First-principles data

r2SCAN run on sodium mercury selenide (Na2HgSe2) [I4/mmm, #139] finished: density = 4.568 g/cm³, mean distance to the nearest neighbour = 2.667 Å, lattice constant a = 4.238 Å, lattice constant c = 16.37 Å, mean distance from the Se site to its first shell of neighbours = 2.438 Å
r2SCAN run on ZrNb3C4 [Pmmm] finished: density = 7.445 g/cm³, mean distance to the nearest neighbour = 2.249 Å, lattice constant a = 3.204 Å, lattice constant b = 4.531 Å, lattice constant c = 6.422 Å, mean distance from the Nb site to its 6 nearest neighbours = 2.260 Å
PBEsol run on TiRuPtSi2 [I-4m2] finished: density = 8.905 g/cm³, mean distance to the nearest neighbour = 2.441 Å, lattice constant a = 3.904 Å, lattice constant c = 9.794 Å, mean distance from the Ti site to its 16 nearest neighbours = 3.057 Å
r2SCAN run on intermetallic Cu3Pt [Fm-3m, #225] finished: density = 12.74 g/cm³, mean distance to the nearest neighbour = 2.537 Å, lattice constant a = 5.859 Å, mean distance from the Pt site to its 8 nearest neighbours = 2.537 Å
r2SCAN run on intermetallic TiCuAl4 [I4/mmm, #139] finished: density = 3.287 g/cm³, mean distance to the nearest neighbour = 2.634 Å, lattice constant a = 6.367 Å, lattice constant c = 5.467 Å, mean distance from the Ti site to its 10 nearest neighbours = 2.654 Å
r2SCAN run on NbRuRhCu [P4mm] finished: density = 10.52 g/cm³, mean distance to the nearest neighbour = 2.625 Å, lattice constant a = 3.163 Å, lattice constant c = 5.684 Å, mean distance from the Cu site to its 8 nearest neighbours = 2.615 Å
PBEsol run on rock-salt burnt lime finished: density = 3.437 g/cm³, mean distance to the nearest neighbour = 2.384 Å, lattice constant a = 4.767 Å, mean distance from the Ca site to its 6 nearest neighbours = 2.384 Å [experiment: density 3.32 g/cm³ (lime, cubic), a = 4.8 Å (cF8)]
PBEsol run on ordered Sr0.75Ca0.25 [Pm-3m, #221] finished: density = 2.571 g/cm³, mean distance to the nearest neighbour = 4.105 Å, lattice constant a = 5.805 Å, mean distance from Ca to its 12 nearest neighbours = 4.105 Å, mean distance from Sr to its 12 nearest neighbours = 4.105 Å
r2SCAN run on intermetallic ReAl2 [P6_3/mmc, #194] finished: density = 8.138 g/cm³, mean distance to the nearest neighbour = 2.537 Å, lattice constant a = 3.531 Å, lattice constant c = 9.076 Å, mean distance from the Al site to its 3 nearest neighbours = 2.537 Å
PBEsol run on tantalum hafnium carbide (TaHfC2) [P-3m1, #164] finished: density = 13.06 g/cm³, mean distance to the nearest neighbour = 2.285 Å, lattice constant a = 3.174 Å, lattice constant c = 5.586 Å, mean distance from the Hf site to its 6 nearest neighbours = 2.343 Å [experiment: Ta0.5Hf0.5C (alloy, rock salt, Fm-3m): density 13.6 g/cm³ (X-ray diffraction)]
PBEsol run on vanadium niobium nitride (VNb2N3) [P-6m2, #187] finished: density = 7.763 g/cm³, mean distance to the nearest neighbour = 2.148 Å, lattice constant a = 2.873 Å, lattice constant c = 8.339 Å, mean distance from the V site to its 6 nearest neighbours = 2.098 Å
PBEsol run on intermetallic NbIr [Pmma, #51] finished: density = 15.13 g/cm³, mean distance to the nearest neighbour = 2.743 Å, lattice constant a = 4.556 Å, lattice constant b = 2.819 Å, lattice constant c = 4.874 Å, mean distance from the Nb site to its 12 nearest neighbours = 2.814 Å [experiment: NbIr (L1_0, P4/mmm): density 15.2 g/cm³]
PBEsol run on L12 Ag3Au [Pm-3m, #221] (remark: doubtful) finished: density = 12.96 g/cm³
PBEsol run on AlB2P3 [I-4m2, #119] finished: density = 2.761 g/cm³, mean distance to the nearest neighbour = 2.054 Å, lattice constant a = 3.370 Å, lattice constant c = 14.99 Å, mean distance from the P site to its first shell of neighbours = 2.009 Å
PBEsol run on RbK3Cl4 [Pm-3m] finished: density = 2.252 g/cm³, mean distance to the nearest neighbour = 3.167 Å, lattice constant a = 6.334 Å, mean distance from K to its 6 nearest neighbours = 3.167 Å, mean distance from Rb to its 6 nearest neighbours = 3.167 Å [experiment: K0.75Rb0.25Cl (alloy, rock salt, Fm-3m): density 2.218 g/cm³ (300 K, X-ray density)]
PBEsol run on dihafnium silicide [I4/mcm, #140] finished: density = 11.73 g/cm³, mean distance to the nearest neighbour = 2.706 Å, lattice constant a = 6.511 Å, lattice constant c = 5.143 Å, mean distance from the Si site to its 10 nearest neighbours = 2.733 Å [experiment: density 11.7 g/cm³ (tetragonal, calculated from lattice constants), a = 6.553, c = 5.186 Å (polycrystal, X-ray powder diffraction)]
PBEsol run on MoTa2C3 [P-3m1] finished: density = 12.80 g/cm³, mean distance to the nearest neighbour = 2.198 Å, lattice constant a = 3.118 Å, lattice constant c = 7.613 Å, mean distance from the Mo site to its 6 nearest neighbours = 2.190 Å
PBEsol run on B2SbP [P-4m2] finished: density = 4.996 g/cm³, mean distance to the nearest neighbour = 2.065 Å, mean distance from P to its 4 nearest neighbours = 2.015 Å, mean distance from Sb to its 4 nearest neighbours = 2.217 Å
PBEsol run on Cu2InGaTe4 [I-4] finished: density = 6.052 g/cm³, mean distance to the nearest neighbour = 2.592 Å, lattice constant a = 6.083 Å, lattice constant c = 12.19 Å, mean distance from In to its 4 nearest neighbours = 2.802 Å, mean distance from Ga to its 4 nearest neighbours = 2.655 Å
PBEsol run on KF [Fm-3m] finished: density = 2.578 g/cm³, mean distance to the nearest neighbour = 2.655 Å, lattice constant a = 5.309 Å, mean distance from the K site to its 6 nearest neighbours = 2.655 Å [experiment: density 2.49 g/cm³ (initial density of shock specimen), a = 5.34 Å (298 K, x-ray diffraction)]
PBEsol run on ordered Ga0.75Al0.25P [P-4m2, #115] finished: density = 3.703 g/cm³, mean distance to the nearest neighbour = 2.357 Å, lattice constant a = 3.854 Å, lattice constant c = 10.87 Å, mean distance from the P site to its 4 nearest neighbours = 2.358 Å
PBEsol run on O3-sodium cobalt oxide [R-3m, #166] finished: density = 5.080 g/cm³, mean distance to the nearest neighbour = 2.024 Å, lattice constant a = 2.890 Å, lattice constant c = 15.44 Å, mean distance from Na to its 6 nearest neighbours = 2.320 Å [experiment: a = 2.88, c = 15.58 Å (rhombohedral, ABCABC oxygen packing, powder)]
PBEsol run on cubic sodium monosulfide finished: density = 1.885 g/cm³, mean distance to the nearest neighbour = 2.816 Å, lattice constant a = 6.503 Å, mean distance from the Na site to its 4 nearest neighbours = 2.816 Å [experiment: density 1.856 g/cm³ (C1), a = 6.53 Å (fluorite, X-ray diffraction)]
PBEsol run on B3 beryllium monosulfide, +1% uniaxial deformation along [110] finished: density = 2.398 g/cm³, mean distance to the nearest neighbour = 2.095 Å, shortest distance from Be to its first shell of neighbours = 2.095 Å, longest distance from Be to its first shell of neighbours = 2.102 Å, mean transverse strain = -0.210 % [experiment: unstrained BeS (cubic, F-43m): density 2.36 g/cm³ (298 K)]